rhombohedral Ca2Ni3F15 in R3; r2SCAN+U (remark: the magnetic order is undecided); site magnetic moment (max.): 2.16 μ_B; magnetization: 0.14 T; energy of the lowest non-ferromagnetic order relative to the ferromagnetic state: 0.0 meV per magnetic atom
monoclinic iron(IV) fluoride in P21/c; r2SCANh; site magnetic moment (max.): 3.10 μ_B; magnetization: 0.00 T; energy of the lowest non-ferromagnetic order relative to the ferromagnetic state: -21 meV per magnetic atom
LiMnO2 in P21/c; DFT-PBEsol; site magnetic moment (max.): 3.08 μ_B; magnetization: 0.00 T; energy of the lowest non-ferromagnetic order relative to the ferromagnetic state: -85 meV per magnetic atom [expt.: LiMnO2 (Pmmn): ordered moment 3.69 μB (for Mn, 11 K, neutron powder diffraction)]
monoclinic Fe3CrO6 in Cm; r2SCAN+U; site magnetic moment (max.): 3.90 μ_B
monoclinic Sr2NiRhO6 in P21/c; r2SCAN+U; site magnetic moment (max.): 1.66 μ_B; magnetization: 0.00 T; energy of the lowest non-ferromagnetic order relative to the ferromagnetic state: -13 meV per magnetic atom
orthorhombic LuCoGe in Pnma; DFT (r2SCAN); site magnetic moment (max.): 1.12 μ_B; magnetization: 0.00 T; magnitude of the spin polarization at the Fermi level: 0.0 %; energy of the lowest non-ferromagnetic order relative to the ferromagnetic state: -58 meV per magnetic atom
tetragonal RbMn2Cl6 in I-4m2; r2SCAN+U; site magnetic moment (max.): 4.22 μ_B; magnetization: 0.44 T; magnitude of the spin polarization at the Fermi level: 100 %; energy of the lowest non-ferromagnetic order relative to the ferromagnetic state: 58 meV per magnetic atom
orthorhombic RbMnFeS3 in C2221; r2SCAN+rVV10; site magnetic moment (max.): 3.52 μ_B; magnetization: 0.00 T; energy of the lowest non-ferromagnetic order relative to the ferromagnetic state: -584 meV per magnetic atom
monoclinic Mg2Mn3CrO8 in C2/m; DFT (r2SCAN); site magnetic moment (max.): 3.25 μ_B; magnetization: 0.08 T; energy of the lowest non-ferromagnetic order relative to the ferromagnetic state: -70 meV per magnetic atom
orthorhombic NaMg2MnTe4 in Pmn21; DFT-PBE; site magnetic moment (max.): 3.83 μ_B; magnetization: 0.17 T; magnitude of the spin polarization at the Fermi level: 100 %; energy of the lowest non-ferromagnetic order relative to the ferromagnetic state: 30 meV per magnetic atom
monoclinic Mn7Al2O10 in C2; r2SCAN+U; site magnetic moment (max.): 4.01 μ_B; magnetization: 0.00 T; energy of the lowest non-ferromagnetic order relative to the ferromagnetic state: -139 meV per magnetic atom
triclinic RuBr2Cl6 in P-1; DFT (r2SCAN) (remark: the magnetic order is undecided); site magnetic moment (max.): 1.18 μ_B; magnetization: 0.00 T; energy of the lowest non-ferromagnetic order relative to the ferromagnetic state: -1 meV per magnetic atom
triclinic AuIrF6 in P-1; DFT (r2SCAN); site magnetic moment (max.): 0.60 μ_B; magnetization: 0.20 T; energy of the lowest non-ferromagnetic order relative to the ferromagnetic state: 3 meV per magnetic atom
WS2 in Pm; DFT-PBE; site magnetic moment (max.): 0.11 μ_B; magnetization: 0.01 T; magnitude of the spin polarization at the Fermi level: 8 %; energy of the lowest non-ferromagnetic order relative to the ferromagnetic state: 3 meV per magnetic atom
triclinic HgFe2NbO6 in P-1; r2SCAN+U; site magnetic moment (max.): 3.91 μ_B; magnetization: 0.00 T; energy of the lowest non-ferromagnetic order relative to the ferromagnetic state: -108 meV per magnetic atom
NaSrGdCl6 in P3; r2SCAN+rVV10 (remark: the magnetic order is undecided); site magnetic moment (max.): 6.99 μ_B; magnetization: 0.39 T; energy of the lowest non-ferromagnetic order relative to the ferromagnetic state: 0.0 meV per magnetic atom
rhombohedral LuFe2O4 in R-3m; r2SCAN+U+rVV10; site magnetic moment (max.): 3.63 μ_B; magnetization: 0.00 T; magnitude of the spin polarization at the Fermi level: 0.0 %; energy of the lowest non-ferromagnetic order relative to the ferromagnetic state: -13 meV per magnetic atom [expt.: saturation moment per atom 0.4143 μB (charge-ordered layered rhombohedral-derived, magnetisation)]
rhombohedral Ca4NiO5 in R-3m; r2SCAN+U; site magnetic moment (max.): 1.70 μ_B; magnetization: 0.00 T; energy of the lowest non-ferromagnetic order relative to the ferromagnetic state: -35.7 meV per magnetic atom
tetragonal NpIr2Si2 in I4/mmm; DFT (r2SCAN) (remark: the magnetic order is undecided); site magnetic moment (max.): 3.62 μ_B; magnetization: 0.00 T; magnitude of the spin polarization at the Fermi level: 0.0 %; energy of the lowest non-ferromagnetic order relative to the ferromagnetic state: -2 meV per magnetic atom
CsNiI3 in P63/mmc; r2SCAN+rVV10; site magnetic moment (max.): 1.36 μ_B; magnetization: 0.00 T; energy of the lowest non-ferromagnetic order relative to the ferromagnetic state: -137 meV per magnetic atom
TiTaO4 in Cmmm; r2SCAN+rVV10; site magnetic moment (max.): 0.47 μ_B; magnetization: 0.15 T; magnitude of the spin polarization at the Fermi level: 74 %; energy of the lowest non-ferromagnetic order relative to the ferromagnetic state: 22 meV per magnetic atom
cubic neodymium dioxide in Pa-3; DFT-PBE (remark: 4f moments left out); site magnetic moment (max.): 0.49 μ_B; magnetization: 0.24 T; energy of the lowest non-ferromagnetic order relative to the ferromagnetic state: 6 meV per magnetic atom
monoclinic Cs3MnS4 in C2/c; r2SCAN+rVV10; site magnetic moment (max.): 3.62 μ_B; magnetization: 0.00 T; magnitude of the spin polarization at the Fermi level: 0.0 %; energy of the lowest non-ferromagnetic order relative to the ferromagnetic state: -183.3 meV per magnetic atom
rhombohedral KEuS2 in R-3m; DFT-PBE; site magnetic moment (max.): 6.33 μ_B; magnetization: 0.63 T; magnitude of the spin polarization at the Fermi level: 100 %; energy of the lowest non-ferromagnetic order relative to the ferromagnetic state: 1 meV per magnetic atom